{"formula": "orthorhombic Ba₂NbMoN₅", "sg": "Cmc2₁, no. 36", "xc": "r²SCAN", "volume [Å³ per atom]": 17}
{"formula": "HfGaAl", "sg": "Cmmm", "xc": "r²SCAN", "volume [Å³ per atom]": 17}
{"formula": "TlFePuO6", "sg": "C2/c", "xc": "r²SCAN+U", "volume [Å³ per atom]": 13}
{"formula": "monoclinic Ba₆Pt₂IBr₃", "sg": "C2/m, no. 12", "xc": "r²SCAN+rVV10", "volume [Å³ per atom]": 37}
{"formula": "hexagonal SrTiO₃", "sg": "P6₃/mmc, no. 194", "xc": "r²SCAN", "volume [Å³ per atom]": 12, "observed": "SrTiO3 (Pm-3m): volume = 11.91 Å³/atom (diffraction)"}
{"formula": "tetragonal Ti₂Ni₂In", "sg": "P4₂/mnm, no. 136", "xc": "r²SCAN", "volume [Å³ per atom]": 15}
{"formula": "monoclinic Cs₃Co₂F₉", "sg": "C2/c, no. 15", "xc": "r²SCAN+U", "volume [Å³ per atom]": 18}
{"formula": "orthorhombic Y₇Zn₃", "sg": "Amm2, no. 38", "xc": "r²SCAN", "volume [Å³ per atom]": 27}
{"formula": "monoclinic LaNiIn", "sg": "C2/m, no. 12", "xc": "r²SCAN", "volume [Å³ per atom]": 23}
{"formula": "monoclinic Ni₂PtZn₂", "sg": "C2/m, no. 12", "xc": "r²SCAN", "volume [Å³ per atom]": 12}
{"formula": "monoclinic KHgMnBr₅", "sg": "C2/c, no. 15", "xc": "r²SCAN+U+rVV10", "volume [Å³ per atom]": 32}
{"formula": "triclinic C₂₄H₁₆Cu₄N₃₀", "sg": "P1̄, no. 2", "xc": "r²SCAN+rVV10", "volume [Å³ per atom]": 11}
{"formula": "hexagonal Pu₅Pb₄", "sg": "P6₃/mcm, no. 193", "xc": "r²SCAN", "volume [Å³ per atom]": 29}
{"formula": "monoclinic C₁₀H₈Cl₂O₃", "sg": "Cc, no. 9", "xc": "r²SCAN+rVV10", "volume [Å³ per atom]": 11, "observed": "volume = 11.42 Å³/atom (294 K, diffraction)"}
{"formula": "monoclinic Li₂UHf₂Se₆", "sg": "C2/m, no. 12", "xc": "r²SCAN", "volume [Å³ per atom]": 23}
{"formula": "orthorhombic ZrF₄", "sg": "Ccce, no. 68", "xc": "r²SCAN+rVV10", "volume [Å³ per atom]": 12, "observed": "ZrF4 (P42/m): volume = 12.04 Å³/atom (293 K, diffraction)"}
{"formula": "YZn11", "sg": "I41/amd", "xc": "r²SCAN", "volume [Å³ per atom]": 15}
{"formula": "orthorhombic NbV₂Mo", "sg": "Pmma, no. 51", "xc": "r²SCAN", "volume [Å³ per atom]": 15}
{"formula": "monoclinic K₃PrBi₂Se₆", "sg": "C2/m, no. 12", "xc": "r²SCAN+rVV10", "volume [Å³ per atom]": 30}
{"formula": "orthorhombic LaMg₆Ni₆", "sg": "Immm, no. 71", "xc": "r²SCAN", "volume [Å³ per atom]": 16}
{"formula": "monoclinic CsCdGaBr₄", "sg": "P2₁/m, no. 11", "xc": "r²SCAN+rVV10", "volume [Å³ per atom]": 34}
{"formula": "orthorhombic MgPd₄Au", "sg": "Cmmm, no. 65", "xc": "r²SCAN", "volume [Å³ per atom]": 15}
{"formula": "monoclinic Ba₆Rh₂AsI₃", "sg": "C2/m, no. 12", "xc": "r²SCAN+rVV10", "volume [Å³ per atom]": 38}
{"formula": "Pd3Cu2Sn", "sg": "Cmmm", "xc": "r²SCAN", "volume [Å³ per atom]": 15}
{"formula": "hexagonal SrIr₂Ga₉", "sg": "P6/mmm, no. 191", "xc": "r²SCAN", "volume [Å³ per atom]": 19}
{"formula": "LaMg2PtGa", "sg": "I4mm", "xc": "r²SCAN", "volume [Å³ per atom]": 22}
{"formula": "orthorhombic Sr₃Ga₉Al₂", "sg": "Immm, no. 71", "xc": "r²SCAN", "volume [Å³ per atom]": 21}
{"formula": "orthorhombic Sr₁₂Pd₅In", "sg": "Immm, no. 71", "xc": "r²SCAN", "volume [Å³ per atom]": 35}
{"formula": "tetragonal MnRhPdGe", "sg": "I4̄m2, no. 119", "xc": "r²SCAN", "volume [Å³ per atom]": 14}
{"formula": "orthorhombic Sr₄AlGe₃", "sg": "Pmm2, no. 25", "xc": "r²SCAN", "volume [Å³ per atom]": 30}
{"formula": "orthorhombic Pa₃Ni₄Si₄", "sg": "Immm, no. 71", "xc": "r²SCAN", "volume [Å³ per atom]": 16}
{"formula": "monoclinic C₄H₂CsN₃O₄", "sg": "P2₁/c, no. 14", "xc": "r²SCAN+rVV10", "volume [Å³ per atom]": 12, "observed": "volume = 12.92 Å³/atom (298 K, diffraction)"}